Computed values

compound, space group, case, method, remark, result, expt.
V3Fe3Sn2, P-6m2, +4.5% uniaxial strain along [0001], PBE, -, lattice parameter along the a axis 5.494 Å; c lattice constant 4.604 Å; mass per unit volume 7.695 g/cc; mean nearest-neighbour distance 2.546 Å; smallest first-neighbour distance of iron 2.460 Å; longest Fe–X distance (X = first-shell neighbor) 3.034 Å, -
orthorhombic ordered W0.5Mo0.5S2, Pmma, at 1 GPa, PBE+D3(BJ), -, lattice parameter along the a axis 11.96 Å; unit-cell edge length b 3.144 Å; c lattice constant 5.446 Å; mass per unit volume 6.618 g/cc; mean nearest-neighbour distance 2.399 Å; smallest first-neighbour distance of sulfur 2.396 Å, -
monoclinic GeHf2O8Zr, C2/m, -, PBEsol, -, lattice parameter along the a axis 12.38 Å; unit-cell edge length b 3.459 Å; c lattice constant 5.915 Å; mass per unit volume 8.593 g/cc; mean nearest-neighbour distance 2.031 Å; β (conventional cell) 98.08 degrees, -
orthorhombic Hf3TiVN5 (hafnium titanium vanadium nitride), Imm2, -, PBE, doubtful, lattice parameter along the a axis 3.132 Å; unit-cell edge length b 4.424 Å; c lattice constant 15.61 Å; mass per unit volume 10.82 g/cc; mean nearest-neighbour distance 2.193 Å; smallest first-neighbour distance of hafnium 2.181 Å, -
WMo3Se2Te6, Pm, -, rev-vdW-DF2, -, lattice parameter along the a axis 6.015 Å; unit-cell edge length b 3.477 Å; c lattice constant 13.89 Å; mass per unit volume 7.974 g/cc; mean nearest-neighbour distance 2.639 Å; β (conventional cell) 90.02 degrees, -
orthorhombic Hf-Ag-Sn compound HfAg5Sn2, Pmm2, +1% biaxial strain in the (100) plane, r2SCAN, -, lattice parameter along the a axis 4.663 Å; unit-cell edge length b 5.950 Å; c lattice constant 5.668 Å; mass per unit volume 10.09 g/cc; mean nearest-neighbour distance 2.916 Å; smallest first-neighbour distance of hafnium 2.947 Å, -
rhombohedral Er3V2Se8 (erbium vanadium selenide), R-3c, -, PBE, -, lattice parameter along the a axis 8.999 Å; c lattice constant 26.83 Å, -
rhombohedral NaSn2As2 (sodium tin arsenide), R-3m, +0.75% biaxial strain in the (0001) plane, r2SCAN, -, lattice parameter along the a axis 4.058 Å; c lattice constant 27.53 Å; mass per unit volume 5.206 g/cc; mean nearest-neighbour distance 2.778 Å; smallest first-neighbour distance of tin 2.701 Å; longest Sn–X distance (X = first-shell neighbor) 2.701 Å, "unstrained NaSn2As2 (trigonal layered, SnAs bilayers, R-3m): a = 4.004, c = 27.594 Å (hexagonal setting, powder XRD)"
monoclinic HfZr2N3 (hafnium zirconium nitride), P2/m, -, PBE, -, lattice parameter along the a axis 5.614 Å; unit-cell edge length b 3.233 Å; c lattice constant 7.939 Å; mass per unit volume 9.287 g/cc; mean nearest-neighbour distance 2.274 Å; β (conventional cell) 90.09 degrees, -
orthorhombic ordered Cs0.5Rb0.5AuO2, Amm2, -, PBEsol, doubtful, lattice parameter along the a axis 6.047 Å; mean nearest-neighbour distance 2.218 Å, -
monoclinic Co-Ni compound Co5Ni, P2/m, -0.75% biaxial strain in the (001) plane, PBEsol, -, lattice parameter along the a axis 4.220 Å; unit-cell edge length b 2.424 Å; c lattice constant 6.019 Å; mass per unit volume 9.531 g/cc; mean nearest-neighbour distance 2.424 Å; smallest first-neighbour distance of cobalt 2.424 Å, -
MnCoB2, Pmn21, -, PBEsol, -, lattice parameter along the a axis 3.010 Å; unit-cell edge length b 5.220 Å; c lattice constant 3.974 Å; mass per unit volume 7.206 g/cc; mean nearest-neighbour distance 1.959 Å; smallest first-neighbour distance of cobalt 2.081 Å, -
hexagonal C2GeTi3, P6_3/mmc, +0.75% biaxial strain in the (0001) plane, PBEsol, -, lattice parameter along the a axis 3.086 Å; c lattice constant 17.65 Å; mass per unit volume 5.481 g/cc; mean nearest-neighbour distance 2.207 Å; smallest first-neighbour distance of carbon 2.080 Å; longest C–X distance (X = first-shell neighbor) 2.185 Å, "unstrained C2GeTi3 (P63/mmc): a = 3.07, c = 17.76 Å, density = 5.55 g/cm³"
trigonal Li-In compound Li5In4, P-3m1, +1.6% uniaxial strain along [11-20], r2SCAN, -, lattice parameter along the a axis 4.746 Å; c lattice constant 8.838 Å; mass per unit volume 4.710 g/cc; mean nearest-neighbour distance 2.878 Å; smallest first-neighbour distance of indium 2.844 Å; longest In–X distance (X = first-shell neighbor) 3.526 Å, -
hexagonal ordered W0.25Mo0.75S2, P-6m2, -, PBE+D3(BJ), -, lattice parameter along the a axis 3.150 Å; c lattice constant 24.17 Å; mass per unit volume 5.824 g/cc; mean nearest-neighbour distance 2.402 Å, -
Hf2ZrTiO8, P2/m, +1.5% uniaxial strain along [001], PBEsol, -, lattice parameter along the a axis 4.711 Å; unit-cell edge length b 3.153 Å; c lattice constant 9.673 Å; mass per unit volume 7.213 g/cc; mean nearest-neighbour distance 2.029 Å; smallest first-neighbour distance of hafnium 2.060 Å, -
hcp Tc, P6_3/mmc, at 10 GPa, PBEsol, -, lattice parameter along the a axis 2.697 Å; c lattice constant 4.310 Å; mass per unit volume 11.98 g/cc; mean nearest-neighbour distance 2.659 Å; smallest first-neighbour distance of technetium 2.659 Å; longest Tc–X distance (X = first-shell neighbor) 2.697 Å, "Tc (P63/mmc) at ambient pressure: a = 2.741, c = 4.399 Å, density = 11.5 g/cm³ (at STP)"
orthorhombic Li-Ag-Sn compound Li3Ag3Sn2, Pmm2, -3% biaxial strain in the (001) plane, PBE, -, lattice parameter along the a axis 4.635 Å; unit-cell edge length b 5.951 Å; c lattice constant 5.167 Å; mass per unit volume 6.780 g/cc; mean nearest-neighbour distance 2.846 Å; smallest first-neighbour distance of lithium 2.822 Å, -
LiBiO3, R-3c, +1% biaxial strain in the (0001) plane, PBE, -, lattice parameter along the a axis 5.507 Å; c lattice constant 14.33 Å; mass per unit volume 6.988 g/cc; mean nearest-neighbour distance 1.988 Å; smallest first-neighbour distance of bismuth 2.145 Å; longest Bi–X distance (X = first-shell neighbor) 2.145 Å, -
KFeHf2O6, Amm2, -, PBE, -, lattice parameter along the a axis 8.166 Å; unit-cell edge length b 5.696 Å; c lattice constant 6.033 Å; mass per unit volume 6.485 g/cc; mean nearest-neighbour distance 2.077 Å, -
trigonal ordered SnS1.25Se0.75, P3m1, -1.5% biaxial strain in the (0001) plane, PBE+D3(BJ), -, lattice parameter along the a axis 3.669 Å; c lattice constant 23.88 Å; mass per unit volume 5.202 g/cc; mean nearest-neighbour distance 2.616 Å; smallest first-neighbour distance of tin 2.580 Å; longest Sn–X distance (X = first-shell neighbor) 2.683 Å, -
LuYAl2O6, R32, -, PBE, -, lattice parameter along the a axis 5.279 Å; c lattice constant 12.68 Å; mass per unit volume 6.734 g/cc; mean nearest-neighbour distance 1.964 Å, -
SnPbZrTiO6, Imm2, +2.4% biaxial strain in the (001) plane, r2SCAN, -, lattice parameter along the a axis 5.753 Å; unit-cell edge length b 5.815 Å; c lattice constant 8.245 Å; mass per unit volume 6.755 g/cc; mean nearest-neighbour distance 2.047 Å; smallest first-neighbour distance of oxygen 1.797 Å, -
MoCSi, I4mm, +3% biaxial strain in the (001) plane, r2SCAN, -, lattice parameter along the a axis 3.044 Å; c lattice constant 8.555 Å; mass per unit volume 5.699 g/cc; mean nearest-neighbour distance 2.043 Å; smallest first-neighbour distance of molybdenum 2.174 Å; longest Mo–X distance (X = first-shell neighbor) 2.174 Å, -
cubic BiLi3, -, -0.75% uniaxial strain along [111], PBEsol, -, lattice parameter along the a axis 6.629 Å; mass per unit volume 5.240 g/cc; mean nearest-neighbour distance 2.855 Å; smallest first-neighbour distance of lithium 2.855 Å; longest Li–X distance (X = first-shell neighbor) 2.875 Å; mean transverse strain ε_trans 0.007 %, "unstrained BiLi3 (DO_3, Fm-3m): a = 6.71 Å; unstrained BiLi3 (Fm-3m): density = 5.06 g/cm³"
monoclinic InCu7O4 (indium copper oxide), P2/m, -1% uniaxial strain along [001], PBEsol, -, lattice parameter along the a axis 4.325 Å; unit-cell edge length b 5.781 Å; c lattice constant 6.763 Å; mass per unit volume 6.232 g/cc; mean nearest-neighbour distance 1.887 Å; smallest first-neighbour distance of copper 1.829 Å, -
α-GeSe, Pnma, +2% biaxial strain in the (100) plane, rVV10, -, lattice parameter along the a axis 11.19 Å; unit-cell edge length b 4.030 Å; c lattice constant 4.575 Å; mass per unit volume 4.881 g/cc; mean nearest-neighbour distance 2.609 Å; smallest first-neighbour distance of germanium 2.609 Å, "GeSe (orthorhombic black-phosphorus-like, Pnma): a = 10.82, c = 4.403 Å (Pnma setting, X-ray diffraction, on the paper's own axes); unstrained GeSe (orthorhombic, Pnma): density = 5.52 g/cm³"
trigonal ordered Hg0.25Zn0.75S, P3m1, -, PBE, -, lattice parameter along the a axis 3.929 Å; c lattice constant 13.02 Å; mass per unit volume 5.011 g/cc; mean nearest-neighbour distance 2.381 Å; smallest first-neighbour distance of sulfur 2.347 Å; longest S–X distance (X = first-shell neighbor) 2.546 Å, -
orthorhombic Gd4Ni13C4 (gadolinium nickel carbide), Cmmm, -, PBE+U, -, lattice parameter along the a axis 11.78 Å; unit-cell edge length b 12.03 Å; c lattice constant 3.888 Å, -
tetragonal EuLaO8P2, I-4m2, +2% biaxial strain in the (110) plane, PBEsol, -, lattice parameter along the a axis 7.081 Å; c lattice constant 6.339 Å; mass per unit volume 5.030 g/cc; mean nearest-neighbour distance 1.696 Å; smallest first-neighbour distance of oxygen 1.552 Å; longest O–X distance (X = first-shell neighbor) 1.556 Å, -
Ga2AlAs3, P3m1, -, PBE, -, lattice parameter along the a axis 4.063 Å; c lattice constant 9.946 Å; mass per unit volume 4.569 g/cc; mean nearest-neighbour distance 2.485 Å, -
monoclinic Ge2S2Sb2Te3, Cm, at 2 GPa, r2SCAN, -, lattice parameter along the a axis 12.90 Å; unit-cell edge length b 5.841 Å; c lattice constant 9.185 Å; mass per unit volume 5.549 g/cc; mean nearest-neighbour distance 2.625 Å; smallest first-neighbour distance of antimony 2.618 Å, -